Simulation summary

r²SCAN predicts that Al2Cu [I4/mmm, tetragonal] has a compression modulus of 111 GPa. Measurements on Al2Cu (I4/mcm) find a bulk modulus of 113.4 GPa (4.2 K, ultrasonic pulse-echo).

r²SCAN gives LiVRuSi [F-43m, cubic] (on the lattice of LiTaRuSi) a compression modulus of 124 GPa.

PET-OMAD-S (machine-learned potential) gives AgAlSiS4 [I-4] a compression modulus of 45 GPa.

PBEsol gives ScPd2Ga4 [R-3m, rhombohedral] a compression modulus of 115 GPa.

SevenNet-0 (machine-learned potential) gives CaTaNO2 [Imma, orthorhombic] a compression modulus of 175 GPa.

SevenNet-l3i5 (machine-learned potential) predicts that Ag2ScAlO4 [R-3m] has a compression modulus of 136 GPa.

PBEsol gives KTlBiH [P3m1] (on the lattice of KInBiH) a compression modulus of 20 GPa.

MACE-MPA-0 (machine-learned potential) predicts that AlGa2NAs2 [Imm2, orthorhombic] (remark: doubtful: it relaxed to a cell whose proportions differ from the given one's by over 8%) has a compression modulus of 83 GPa.

SevenNet-0 (machine-learned potential) gives ZrNiAuSi2 [I-4m2, tetragonal] a compression modulus of 163 GPa.

r²SCAN gives AlB2-type VB2 [P6/mmm, hexagonal] a compression modulus of 296 GPa. In experiments on it, the bulk modulus is 262 GPa (high-pressure X-ray diffraction).

LDA gives SnPbAs2 [R3m, rhombohedral] (on the lattice of SnSbAs2) a compression modulus of 50 GPa.

HSE06 predicts that Ba6MgCu [I4/mmm, tetragonal] has a compression modulus of 11 GPa.

PET-OMat-S (machine-learned potential) predicts that GdPdAl [Pnma, orthorhombic] has a compression modulus of 86 GPa.

LDA gives Tl2Te [P-3m1, trigonal] a compression modulus of 29 GPa.

r²SCAN predicts that AlB2 [P6/mmm, hexagonal] has a compression modulus of 196 GPa. In experiments on AlB2 (P6/mmm), the bulk modulus is 170 GPa.

HISS gives Hf5WZn2 [I4/mmm] (remark: doubtful: the cell is unstable against strain in DFT) a compression modulus of 135 GPa.